When ZnIn2Se4 (space group I-4) is calculated with r²SCAN, the volume is 27.5 Å³ per atom. Experimentally, it has a volume of 26.60 Å³/atom (diffraction).

We ran PBE on Nb6NiZn (space group Pm-3) and found that its volume is 16.8 Å³ per atom.